Simulation summary

formula, symmetry, system, theory, remark, result, experiment
Fe4ZnGa, C2/m, moments aligned ↑↑↓, DFT (LDA), -, DOS near EF (about ±0.4 eV) 1.074 states/eV per atom; spin polarization near EF 7.84 %; largest single-site spin moment (m_max) 1.920 μB; energy referenced to the calculation started from parallel spins 111.3 meV per Fe atom, -
CoPt6Ni5, Immm, -, EAM (force field), -, minimum optical phonon frequency ω_min at the Γ point (imaginary modes negative) 66.84 cm-1, -
B20 CoGe, P2_13, "+1.5% (111) biaxial strain, out-of-plane dimension fixed", optPBE-vdW, -, calculated band gap 0.00 eV, "unstrained CoGe (P213): band gap = 0 eV (metallic, no gap)"
Mo2Sn3Se10, C2/m, -, DFT (LDA), "doubtful: the cells may differ in a second way, such as a distortion that only some of them made, so their differences needn't come from the stated change", DOS near EF (about ±0.4 eV) 0.463 states/eV per atom, -
Li2C2N2SeS, P1, -, DFT-PBEsol, -, calculated band gap 4.01 eV, -
C14H24N2NiO15P4, C2/c, +2% biaxial strain in the (001) plane, DFT (LDA), -, net magnetic moment μ 0.03 μB/atom, -
Hf2ZrSiC4, P3m1, "ordering with P3m1 symmetry, 20% of pairs unlike", DFT-r2SCAN, -, average volume per atom 14.6 Å3/atom, -
InBi2Se4, Pbam, -, MACE-MPA-0 (machine-learned potential), doubtful: it relaxed to a cell whose proportions differ from the given one's by over 8%, formation enthalpy -0.37 eV/atom, -